DFT results

GeSiN2O (space group Cc), +0.5% biaxial strain in the (100) plane
functional: PBE0@PBE
calculated VBM–CBM gap: 5.9 eV

In2GaAlS6 (space group Cm)
functional: MACE-MPA-0 (machine-learned potential)
atomic volume: 22 Å^3/atom

Pt3ZnO4 (space group No. 223), using the Pd3ZnO4 cell parameters
functional: DFT (LDA)
density of electronic states g(E) within roughly 0.4 eV on either side of the Fermi level: 0.252 states/eV per atom

Sc2AlN3 (space group No. 164), +2.4% [0001] uniaxial strain, lateral dimensions fixed
functional: DFT (PBE)
hole effective mass (harmonic mean over directions): 0.431 m₀
energy relative to the unstrained structure: 8.376 meV/atom
stress along the uniaxial loading direction (positive for tension): 10.81 GPa

BaPbSn2O6 (space group Amm2), -4.5% biaxial strain in the (100) plane
functional: DFT (PBEsol)
energy relative to the unstrained structure: 61.42 meV/atom
average in-plane normal stress (+ tensile, − compressive): -17.36 GPa

Cd2Zn3S3Se2 (space group No. 160), -1.5% [0001] uniaxial strain
functional: Stillinger-Weber (force field)
energy relative to the unstrained structure: 1.803 meV/atom
stress along the uniaxial loading direction (positive for tension): -1.675 GPa

InGaSTe (space group Pm), +2.4% biaxial strain in the (001) plane
functional: DFT (PBE)
maximum first-shell bond length around gallium: 2.713 Å
(001) out-of-plane strain: -2.086 %

Sr2MgWO6 (space group I4/m)
functional: DFT (LDA)
remark: doubtful: it includes the strain energy of another functional's geometry
enthalpy of formation: -3.1 eV atom⁻¹

PbCdSn2S4 (space group No. 12), biaxial ε∥ = -1.5%, (100) plane
functional: MACE-MPA-0 (machine-learned potential)
energy relative to the unstrained structure: 1.968 meV/atom
average in-plane normal stress (+ tensile, − compressive): -0.830 GPa

molybdenum phosphide (MoP) (space group No. 109)
functional: PET-OMat-S (machine-learned potential)
atomic volume: 15 Å^3/atom
measured: MoP (P-6m2): volume 14.35 Å³/atom (diffraction)

disilicon dinitride oxide (Si2N2O) (space group No. 36), +1% biaxial strain parallel to (001), zero out-of-plane strain
functional: DFT (PBE)
electron effective mass: 0.45 m₀

SnSi3C4 (space group P-43m), at 8 GPa
functional: GFN1-xTB (tight binding)
calculated minimum direct energy gap: 2.082 eV

beta-tantalum (space group No. 136), -1% [001] uniaxial strain
functional: DFT (PBEsol)
atomic volume: 18 Å^3/atom
measured: unstrained Ta (P-421m): volume 18.44 Å³/atom (295 K, diffraction)

tetragonal PTO, +3% [110] uniaxial strain
functional: PBEsol0
calculated VBM–CBM gap: 3.7 eV

NaTiAs (space group No. 129)
functional: PET-OMat-S (machine-learned potential)
C44: 21.15 GPa
isotropic Poisson ratio (VRH): 0.288
longitudinal wave speed cL in a polycrystal: 4.233 km/s
S-wave velocity of the polycrystalline material: 2.311 km/s
Debye temperature (elastic): 276.4 K

BaCaHf2O6 (space group No. 123), using the BaSrHf2O6 cell parameters
functional: DFT (PBE)
remark: doubtful
hole effective mass (harmonic mean over directions): 1.206 m₀